Q: What does DFT (PBE) give for Mg3CdO4 in Pm-3m (-1.5% biaxial strain in the (111) plane)?
A: The calculated band gap is 1.13 eV.

Task: estimate the AM05 result for Zr₃Mn₃Bi₂ in R32 (spins alternating (0001) planes).
Answer: net moment 0.00 μB/atom

Experimentally, unstrained KMgF3 (Pm-3m) has a highest zone-centre phonon of 456.7 cm⁻¹ (single crystal, infrared reflectivity at room temperature).
Q: What does RPBE give for cubic perovskite KMgF3 in Pm-3m (-1% biaxial strain in the (110) plane) (remark: without LO-TO splitting)?
A: The top optical phonon is 407 cm-1.

Task: estimate the MACE-MPA-0 (machine-learned potential) result for Sr2HfSnO6 in C2/m (at 8 GPa).
Answer: volume 13.1 Å³/atom

Task: estimate the DFT (PBEsol) result for ZrMoCoSi2 in I-4m2 (+1% biaxial strain in the (001) plane, other dimensions held).
Answer: mean distance to the nearest neighbour 2.475 Å, shortest distance from Zr to its first shell of neighbours 2.915 Å and longest distance from Zr to its first shell of neighbours 3.257 Å

Q: What does revPBE give for HfZrO₄ in P4̄m2 (+4.5% biaxial strain in the (001) plane)?
A: The energy relative to the unstrained cell is 70.21 meV/atom and the mean in-plane stress, positive in tension is 20.12 GPa.

Task: estimate the rSCAN result for InSb in Pmmn (-3% uniaxial strain along [010]) (remark: doubtful).
Answer: mean Fermi velocity 11.50 10⁵ m/s

Measurements on Ho2Ni12P7 (P-6) find a = 9.063, c = 3.673 Å (Zr2Fe12P7 type).
Task: estimate the DFT (PBE) result for Ho₂Ni₁₂P₇ in P6̄.
Answer: lattice constant a 9.016 Å and lattice constant c 3.678 Å

Task: estimate the LAK result for IrCo₂NiSi₈ in C2/m.
Answer: calculated band gap 0.00 eV

Task: estimate the DFT (r2SCAN) result for Ga3PAs2 in I-4m2.
Answer: volume 21.9 Å³/atom

Task: estimate the SevenNet-0 (machine-learned potential) result for Ba₃V₂O₇ in I4/mmm.
Answer: elastic constant C44 39.36 GPa, Poisson's ratio (Hill average) 0.280, longitudinal speed of sound in a polycrystal 5.078 km/s, transverse speed of sound in a polycrystal 2.808 km/s and elastic Debye temperature 380.2 K

Q: What does DFT (PBE) give for WMoCuAl₅ in P4/mmm (+1.6% biaxial strain in the (001) plane) (remark: doubtful)?
A: The density of states within about 0.2 eV of the Fermi level is 0.138 states/eV per atom and the mean in-plane stress, positive in tension is 5.321 GPa.